Computed values

Formula & Symmetry & System & Method & Remark & Result & experiment \\
\hline
calcium zinc oxysulfide & P6$_3$mc & +1.5% [11$\bar{2}$0] uniaxial strain & LDA+U & - & calculated minimum direct energy gap 2.676 eV & unstrained CaZnOS (P63mc): band gap 4.27 eV (powder, diffuse reflectance) \\
AlBN$_2$ & R3m & [1$\bar{1}$00], [0001] shear strain component = +2.25% & GW (G0W0 from PBEsol) & - & calculated minimum direct energy gap 5.122 eV & - \\
BaInBO3F2 & P63/m & - & HSE03 & - & calculated minimum direct energy gap 5.739 eV & - \\
Ba2LaTaSe6 & R-3 & - & HSE06 & - & calculated minimum direct energy gap 1.458 eV; hole eff. mass (directional harmonic avg.) 0.343 m₀; G$_{VRH}$ 12.00 GPa; polycrystalline Young's modulus (Hill) 33.33 GPa; elastic constant C$_{11}$ 87.52 GPa; elastic constant C$_{12}$ 47.49 GPa & - \\
Ba2STe & R-3m & - & HSE06 & - & calculated minimum direct energy gap 2.744 eV & - \\
Pb$_5$SeTe$_4$ & C2/m & - & TASK & - & calculated minimum direct energy gap 1.628 eV & - \\
Al$_3$NP$_2$ & P$\bar{4}$m2 & +3% [001] uniaxial strain & PBEsol & doubtful: the gap is so narrow that the bands may be crossed or inverted & calculated minimum direct energy gap 0.151 eV & - \\
Mg3ZnSTe3 & R3m & on the lattice of Cd3ZnSTe3 & HSE06 & - & calculated minimum direct energy gap 2.144 eV & - \\
NbTe$_2$Br$_2$ & P$\bar{1}$ & +4.5% equibiaxial strain in (001) & HSE06+D3(BJ) & - & calculated minimum direct energy gap 1.161 eV & - \\
Ca$_3$Mg$_2$Cu$_2$As$_4$ & P$\bar{3}$m1 & at the lattice parameters of Sr$_3$Mg$_2$Cu$_2$As$_4$ & LDA+SOC & doubtful: the gap is so narrow that the bands may be crossed or inverted & calculated minimum direct energy gap 0.250 eV & - \\
Cs2Ba2BiSb & P-4m2 & - & PBE0 & - & calculated minimum direct energy gap 1.788 eV; G$_{VRH}$ 5.99 GPa; polycrystalline Young's modulus (Hill) 16.07 GPa; elastic constant C$_{11}$ 24.27 GPa; elastic constant C$_{12}$ 15.71 GPa; elastic constant C$_{13}$ 10.40 GPa & - \\
LiYS$_2$ & R$\bar{3}$m & - & HSE06 & - & calculated minimum direct energy gap 4.012 eV & - \\
Ge2SSe3 & P-1 & on the lattice of Hf2SSe3 & HSE06 & - & calculated minimum direct energy gap 0.671 eV & - \\
Cd3Hg2Se5 & R3m & - & evGW0@r2SCAN & - & calculated minimum direct energy gap 0.523 eV & - \\
Rb$_2$KInBr$_4$ & P2/m & -1% [001] uniaxial strain & LDA & - & calculated minimum direct energy gap 2.993 eV & - \\
Al$_2$AsSb & P3m1 & - & r2SCAN+rVV10 & - & calculated minimum direct energy gap 0.749 eV & - \\
RbLi2AsBr6 & R-3 & on the lattice of RbLi2SbBr6 & optB88-vdW & - & calculated minimum direct energy gap 3.125 eV & - \\
CsAcSeTe & R3m & -0.8% [0001] uniaxial strain & DSH & - & calculated minimum direct energy gap 3.740 eV & - \\
SiSSe & Ima2 & at 4 GPa & GW (G0W0 from HSE06) & - & calculated minimum direct energy gap 4.130 eV & - \\
RuGe$_2$ & C2/m & uniaxial ε_[100] = +1%, ε$_⊥$ = 0 & HSE06 & doubtful & calculated minimum direct energy gap 0.563 eV & - \\
Al$_5$PSb$_4$ & R3m & - & HSE06 & - & calculated minimum direct energy gap 0.931 eV & - \\
RbY$_2$TlSe$_4$ & P$\bar{6}$m2 & - & HSE06 & - & calculated minimum direct energy gap 3.378 eV & - \\
Sb6S2Se2Te5 & C2/m & - & r²SCAN & - & calculated minimum direct energy gap 0.494 eV & - \\
CaAl$_2$Ge$_2$O$_8$ & P$\bar{3}$ & at the lattice parameters of SrAl$_2$Ge$_2$O$_8$ & PBEsol & - & calculated minimum direct energy gap 3.599 eV & - \\